[PBE] scandium gallium aluminum oxide ScGa2AlO6 in Cm, +0.75% biaxial strain in the (100) plane: lattice constant a = 11.31 Å, lattice constant b = 3.084 Å, lattice constant c = 6.502 Å, density = 4.698 g/cm³, mean distance to the nearest neighbour = 1.904 Å, shortest distance from Ga to its first shell of neighbours = 1.839 Å
[PBEsol] manganese iron oxide MnFeO3 in R3c, at 3 GPa: lattice constant a = 4.926 Å, lattice constant c = 13.34 Å, density = 5.644 g/cm³, mean distance to the nearest neighbour = 1.907 Å, shortest distance from O to its first shell of neighbours = 1.895 Å, longest distance from O to its first shell of neighbours = 2.103 Å [experiment: MnFeO3 (bixbyite, Ia-3) at ambient pressure: density 4.945 g/cm³]
[PBEsol] yttrium scandium indium nitride Y2Sc2InN5 in R3m, +1% biaxial strain in the (0001) plane: lattice constant a = 3.348 Å, lattice constant c = 39.81 Å, density = 5.836 g/cm³, mean distance to the nearest neighbour = 2.325 Å, shortest distance from N to its first shell of neighbours = 2.264 Å, longest distance from N to its first shell of neighbours = 2.411 Å
[PBE+D3(BJ)] vanadium tin selenide VSnSe4 in P-3m1: lattice constant a = 3.650 Å, lattice constant c = 11.64 Å, density = 6.004 g/cm³, mean distance to the nearest neighbour = 2.613 Å
[PBEsol] orthorhombic Ag3Sn: lattice constant a = 4.786 Å, lattice constant b = 5.922 Å, lattice constant c = 5.124 Å, density = 10.12 g/cm³, mean distance to the nearest neighbour = 2.917 Å [experiment: a = 4.78, b = 5.968, c = 5.184 Å (diffraction, on the paper's own axes), density 9.93 g/cm³ (Cu3Ti type (oP8))]
[PBEsol] SrMnSbF in P4/nmm: lattice constant a = 4.209 Å, lattice constant c = 9.366 Å, density = 5.671 g/cm³, mean distance to the nearest neighbour = 2.572 Å, shortest distance from Mn to its first shell of neighbours = 2.655 Å, longest distance from Mn to its first shell of neighbours = 2.976 Å
[PBE+D3(BJ)] Ge2CO2 in I-4m2, -2.4% biaxial strain in the (001) plane: lattice constant a = 3.056 Å, lattice constant c = 12.84 Å, density = 5.242 g/cm³, mean distance to the nearest neighbour = 1.832 Å, shortest distance from O to its first shell of neighbours = 1.809 Å, longest distance from O to its first shell of neighbours = 1.809 Å
[PBEsol] indium aluminum nitride InAl2N3 in Cm, +1% biaxial strain in the (010) plane: lattice constant a = 17.10 Å, lattice constant b = 3.211 Å, lattice constant c = 5.330 Å, density = 4.784 g/cm³, mean distance to the nearest neighbour = 1.935 Å, shortest distance from N to its first shell of neighbours = 1.851 Å